First-principles data

Calculations on Zr4ZnSb [P4/mcc] with DFT (r2SCAN) yield a mean density of states in a window of roughly ±0.4 eV centred on E_F of 0.834 states/eV per atom. Calculations on ordered CdGe0.5Si0.5P2 [I-4] with DFT (r2SCAN) yield a second-order elastic constant C33 of 105.0 GPa, a second-order elastic constant C44 of 55.67 GPa, a polycrystalline Poisson's ratio ν (Hill average) of 0.278, a polycrystalline longitudinal sound velocity of 5.590 km/s, a polycrystalline transverse sound velocity of 3.100 km/s and an elastic Debye temperature θ_D of 367.9 K. With DFT (r2SCAN), we obtain for the (11-20) surface of PdNi3GeSi [P3m1] (5.9 Å film) an E_surf of 1.62 J/m^2. With hybrid DFT (HSE06), we obtain for neutral Ni on the La site (Ni_La) in La2Ni4AgSi3 [P-4m2] (30 atoms per supercell, pure elements as reference) (remark: doubtful: it includes the strain energy of another functional's geometry) a formation energy of 3.35 eV. With DFT-PBEsol, we obtain for Cu4SnSiSe2Te4 [Cm] a mean density of states in a window of roughly ±0.4 eV centred on E_F of 0.285 states/eV per atom and a Cu2SiSeTe2–Cu2SnSeTe2 mixing energy (Cmc21 endmembers as reference) of 2.328 meV atom⁻¹. With PBEsol+DMFT, we obtain for La2MoSTe4 [Pm] a largest paramagnetic-state d-shell local moment at long times of 0.693 μ_B, a largest instantaneous d-electron local moment of 1.949 μ_B and a mass enhancement m*/m of 1.276. Calculations on Lu8O8H3F5 [R3m] with hybrid DFT (HSE06) yield an E_f of -3.35 eV/atom. Calculations on SnCoGe(110) surface [F-43m] (10.4 Å thick film) with DFT (r2SCAN) yield a mean distance to the closest neighbouring atom of 2.497 Å, a separation of the film's two opposite outermost atomic planes of 8.690 Å and a shortest interatomic distance d_min of 2.385 Å. With hybrid DFT (HSE06), we obtain for Cu2SiS3(010) surface [Fdd2] (5.5 Å thick film) a mean distance to the closest neighbouring atom of 2.150 Å, a separation of the film's two opposite outermost atomic planes of 4.152 Å and a shortest interatomic distance d_min of 2.065 Å. Calculations on Zn substituting for Bi in skippenite (Bi2Se2Te) [R-3m] (1 in 14) with HSE06+D3(BJ) (remark: doubtful: the k-mesh, or the interpolation on it, may be too coarse) yield a computed largest energy gap near the Fermi level of 1.348 eV. When undoped Bi2Se2Te (alloy, R-3m) is measured, the band gap is 0.25 eV (ARPES at 10-80 K). With hybrid DFT (HSE06), we obtain for CuMoO4-III(100) surface [P-1] (4.6 Å thick film) (remark: not the ground state) a maximum atom-resolved spin moment of 0.367 μ_B. Calculations on ordered Sc0.25In0.5Al0.25N(100) surface [I-4] (4.8 Å thick film) with r²SCAN+D3(BJ) yield an EA of 3.62 eV. Calculations on neutral Ge on the In site (Ge_In) (5-fold site) in In3GeO6 [Cmc2_1] (40 atoms per supercell, pure elements as reference) with BEEF-vdW (remark: doubtful: it includes the strain energy of another functional's geometry) yield a formation energy of 0.31 eV. With DFT (r2SCAN), we obtain for YSi3 [I4/mmm] a unit-cell edge length a of 7.215 Å and a unit-cell edge length c of 10.86 Å. With DFT-PBEsol, we obtain for a neutral Ba vacancy (V_Ba) in Ba2CaIn2Sb4 [C2/m] (supercell size: 36 atoms) a mean density of states in a window of roughly ±0.4 eV centred on E_F of 0.216 states/eV per atom. With r²SCAN+SOC, we obtain for substitutional Sb on the Bi site (Sb_Bi) (3-fold site) in Bi4As3 [R-3m] (1 of 16 replaced) (remark: doubtful: the cells may differ in a second way, such as a distortion that only some of them made, so their differences needn't come from the stated change) a mean density of states in a window of roughly ±0.4 eV centred on E_F of 0.434 states/eV per atom. Calculations on Heusler Rh2NiSn(110) surface (4.3 Å thick film) with optPBE-vdW yield a net spin moment of 0.42 Bohr magnetons per atom. Calculations on Tl5InS4 [C2/m] with r²SCAN+rVV10 yield an average electron effective mass of 0.38 m_e. With DFT (r2SCAN), we obtain for VSnSe4 [C2/m] a mean density of states in a window of roughly ±0.4 eV centred on E_F of 0.392 states/eV per atom, an electron spin polarization in an energy window around E_F of 59.43 % and a maximum atom-resolved spin moment of 1.381 μ_B. Calculations on the (11-20) surface of Fe2Co [P-6m2] (3.6 Å film) with DFT-PBEsol yield an E_surf of 2.88 J/m^2. Calculations on neutral Ta on the W site (Ta_W) (site 2 of 6) in ordered Ta0.5Nb0.5W7 [Cmmm] (supercell size: 32 atoms) with hybrid DFT (HSE06) yield a mean density of states in a window of roughly ±0.4 eV centred on E_F of 0.296 states/eV per atom. With M11-L, we obtain for neutral interstitial H (H_i) in SrAlSi2 [P-3m1] (supercell size: 32 atoms) a mean density of states in a window of roughly ±0.4 eV centred on E_F of 0.158 states/eV per atom. With TM, we obtain for the (100) surface of Y2Rh2Au [P4/mbm] (7.1 Å film) a mean density of states in a window of roughly ±0.2 eV centred on E_F of 0.630 states/eV per atom. Calculations on AuAg4Sn [P-1] with DFT-PBEsol yield a V/N of 17.7 Å^3/atom. With rVV10, we obtain for Li2S(010) surface [Pnma] (7.5 Å thick film) (remark: doubtful: it includes the strain energy of another functional's geometry) an E_surf of 0.68 J/m^2. With DFT (r2SCAN), we obtain for a neutral Cd vacancy (site 3 of 3) in Cd3Zn4S4Se3 [R3m] (42-atom cell) (remark: doubtful: the moment doesn't fit the electron count, so bands are partly filled on this k-mesh) a net spin magnetic moment per cell of 0.750 μ_B and a maximum atom-resolved spin moment of 0.127 μ_B. Calculations on HgSn3SbAs(010) surface [P2_1/m] (4.1 Å thick film) with DFT (r2SCAN) yield a mean distance to the closest neighbouring atom of 2.794 Å, a separation of the film's two opposite outermost atomic planes of 3.006 Å and a shortest interatomic distance d_min of 2.703 Å. With r²SCAN+D3(BJ), we obtain for the (100) surface of CdVO3 [Pnma] (21.4 Å film) a net spin moment of 0.20 Bohr magnetons per atom. With DFT-PBEsol, we obtain for V2Te3 [R-3] (remark: not the ground state) a V/N of 22.9 Å^3/atom. Calculations on chalcopyrite AgAlS2 [I-42d] with evGW@r²SCAN yield a computed bandgap of 3.53 eV. Experimentally, it has a band gap of 3.13 eV (single crystal, room-temperature gap). Calculations on substitutional Sb on the Se site (Sb_Se) (site 2 of 3) in ordered HfSe1.5Te0.5 [Pm] (1 of 12 replaced) with mBEEF (remark: doubtful: it includes the strain energy of another functional's geometry) yield a substitutional energy of 2.68 eV. With DFT-PBEsol, we obtain for SrFeO6I [P312] (remark: not the ground state; doubtful: two programs disagree under PBEsol) a computed largest energy gap near the Fermi level of 0.917 eV.